Ca2RhZn (P21/m) was studied in r²SCAN, where its R at λ = 450 nm equals 51 %, its R at λ = 550 nm equals 52 %, its R at λ = 633 nm equals 55 % and its R at λ = 650 nm equals 56 %.
Pd4AuBi (C2/m) was studied in r²SCAN, where its shear modulus G equals 28.5 GPa, its elastic modulus equals 80.3 GPa, its transverse contraction ratio equals 0.41, its volumetric mass density equals 13.6 g cm⁻³, its B equals 148 GPa and its universal anisotropy index A^U equals 2.0.
Ba2Bi2O7 (Imma) was studied in GW (G0W0 from r2SCAN), where its computed VBM–CBM gap equals 1.64 eV.
Within r²SCAN, ZnNb2Se4 (#12) is found to have a Re(ε) at 633 nm of 11 and an imaginary part of the dielectric function at 633 nm of 5.5.
TiFe6P4 (#187) was studied in r2SCAN + SOC, where its Ti orbital moment for magnetization along the c axis equals -0.005 μ_B and its orbital moment per Ti atom (M ∥ a) equals -0.003 μ_B.
ZrHI3 (#46) was studied in r2SCAN+rVV10, where its nearest-neighbour Zr–H distance equals 1.92 Å, its nearest-neighbour Zr–I distance equals 2.74 Å and its nearest-neighbour H–I distance equals 2.89 Å.
CsFe(SO4)2 (#164) was studied in r2SCAN+U, where its per-atom electron population of the occupied Cs(5p) states equals 6.0, its DOS-weighted average of E − E_VBM over occupied Cs 5p states equals -5.34 eV, its per-atom electron population of the occupied Fe(3d) states equals 5.6, its DOS-weighted average of E − E_VBM over occupied Fe 3d states equals -6.10 eV, its per-atom electron population of the occupied S(3p) states equals 1.2 and its DOS-weighted average of E − E_VBM over occupied S 3p states equals -6.10 eV.
V4Cr2Si3C3 (#15) was studied in r²SCAN, where its enthalpy of formation equals -0.42 eV per atom.
Within r2SCAN+U, MgMnF4 (#14) is found to have an avg. spin mag. moment per Mn (own + induced) of 5 μ_B.
alpha-calcium borohydride (#70) was studied in r²SCAN, where its electron effective mass along b equals 0.49 mₑ, its conduction-band effective mass along a equals 0.61 mₑ and its m_e*[001] equals 1.2 mₑ.
BaLaS2F (#129) was studied in r2SCAN+rVV10, where its per-atom electron population of the occupied S(3p) states equals 4.8, its DOS-weighted average of E − E_VBM over occupied S 3p states equals -1.38 eV, its per-atom electron population of the occupied F(2p) states equals 5.8 and its DOS-weighted average of E − E_VBM over occupied F 2p states equals -3.23 eV.
BaMg4Zn4 (#137) was studied in r²SCAN, where its L* (CIELAB colour) equals 85, its a* equals 0.00, its CIELAB b* equals -3 and its C* (CIELAB color) equals 3.
YScSb2 (#166) was studied in r2SCAN+rVV10, where its interband contribution to ε_2 at 0.5 eV equals 3.8, its interband contribution to ε_2 at 0.75 eV equals 1.1, its interband contribution to ε_2 at 1 eV equals 12, its interband contribution to ε_2 at 1.25 eV equals 16, its interband contribution to ε_2 at 1.5 eV equals 16 and its interband contribution to ε_2 at 2 eV equals 14.
Within r²SCAN, YFe4Si (#65) is found to have a shear modulus G of 80.2 GPa, an elastic modulus of 199 GPa, a transverse contraction ratio of 0.24, a volumetric mass density of 6.46 g cm⁻³, a B of 127 GPa and a universal anisotropy index A^U of 0.07.
manganese orthotellurate (#148) was studied in HSE06, where its computed direct band gap equals 2.51 eV and its computed E_g (with SOC) equals 2.51 eV. Experiment gives Mn3TeO6 (R-3) a band gap of 2.6 eV (powder, UV-vis diffuse reflectance).
SmNiGa (#62) was studied in r²SCAN, where its enthalpy of formation equals -0.62 eV per atom.
YPd4P2 (#65) was studied in r²SCAN, where its per-atom electron population of the occupied Y(4d) states equals 2.0, its yttrium 4d band centre (filled states only, Fermi level at zero) equals -3.45 eV, its per-atom electron population of the occupied Pd(4d) states equals 9.3, its palladium 4d band centre (filled states only, Fermi level at zero) equals -3.40 eV, its per-atom electron population of the occupied P(3p) states equals 3.6 and its phosphorus 3p band centre (filled states only, Fermi level at zero) equals -5.21 eV.
Within r2SCAN+U, Ba2Cr2Ti4O13 (#12) is found to have a net spin moment of 0.00 μB per atom.
P4N4Br8 (P42/n) was studied in r2SCAN+rVV10, where its average volume per atom equals 24.1 Å3/atom. Experiment gives it a volume of 24.20 Å³/atom (diffraction).
Within r²SCAN, Y11In6Si4 (#139) is found to have a shear modulus G of 44.7 GPa, an elastic modulus of 111 GPa, a transverse contraction ratio of 0.24, a volumetric mass density of 5.52 g cm⁻³, a B of 69.8 GPa and a universal anisotropy index A^U of 0.05.
Within r²SCAN, Y4Ga6Al7 (#229) is found to have a per-atom electron population of the occupied Al(3p) states of 2.0 and an aluminum 3p band centre (filled states only, Fermi level at zero) of -3.79 eV.
PdZn11In (C2/m) was studied in r²SCAN, where its computed VBM–CBM gap equals 0.00 eV.
Ni5ZnB2 (#71) was studied in r²SCAN, where its average Bader volume of Ni equals 10.6 Å3, its average Bader volume of Zn equals 11.9 Å3 and its average Bader volume of B equals 7.2 Å3.
Y3Zr4 (#176) was studied in r²SCAN, where its interband contribution to ε_2 at 0.5 eV equals 62, its interband contribution to ε_2 at 0.75 eV equals 49, its interband contribution to ε_2 at 1 eV equals 36, its interband contribution to ε_2 at 1.25 eV equals 32, its interband contribution to ε_2 at 1.5 eV equals 31 and its interband contribution to ε_2 at 2 eV equals 22.